| Compound | Space group | Method | Calculated band gap [eV] | experiment |
|---|---|---|---|---|
| SrPbSe2 | I41/amd | DFT-HSE06 | 2.01 | - |
| PdMgO3 | P-31c | DFT-HSE06 | 2.92 | - |
| cubic boron arsenide | - | G0W0 with spin-orbit coupling | 1.99 | band gap = 1.8 eV (approximate value) |
| zinc blende aluminum arsenide | - | DFT-HSE06 | 2.08 | band gap = 2.16 eV (cubic, indirect) |
| TiHf5Ba6O18 | C2/m | DD-r²SCANH with spin-orbit coupling | 5.04 | - |
| MoGa2O6 | P42/mnm | DFT-r2SCAN | 1.01 | - |
| kesterite SnBeCu2Se4 | - | DFT-HSE06 | 1.20 | - |
| NaVO3 | R-3 | DFT-HSE06 | 4.09 | NaVO3 (C2/c): band gap = 3.1 eV (powder, 295 K, diffuse reflectance) |
| BiAgOS | P4/nmm | r²SCAN+rVV10 | 0.89 | band gap = 1.5 eV (tetragonal ZrSiCuAs type, powder, diffuse reflectance UV-Vis) |
| LaSbSiO6 | P312 | DFT-HSE06 | 5.91 | - |
| Nb2Bi3LaPbO11Te | C2/m | DFT-r2SCAN | 0.00 | - |
| BaNiO3 | Pn-3 | DFT-HSE06 | 1.99 | - |
| Ruddlesden-Popper Ba2ZrO4 | I4/mmm | DFT-HSE06 | 4.61 | - |
| Al2Si2O7 | P-1 | DFT-HSE06 | 7.02 | - |
| ZnAs2Cl2 | R-3m | r²SCAN+D4 | 1.97 | - |
| ZnAlNOF6 | Ima2 | HSE06+D3 | 3.87 | - |
| IrRu3BiTe3Se4 | R3 | DFT-HSE06 | 0.36 | - |
| MgCsH3 | P63/mmc | DFT-HSE06 | 3.89 | - |
| γ-bismuth tungstate | - | DFT-r2SCAN | 2.57 | - |
| AgSrTeF | P4/nmm | DFT-HSE06 | 2.22 | - |
| Ge2SeS | R3m | G0W0 with spin-orbit coupling | 0.58 | Ge2SeS (alloy, Pnma): band gap = 1.28 eV (optical absorption) |
| Al3InZnAs4Se | R3m | DFT-HSE06 | 1.51 | - |
| Nb3SI7 | C2/m | DFT-HSE06 | 1.50 | - |
| Ga3In3TeSe5Cl6 | P1 | DFT-HSE06 | 3.29 | - |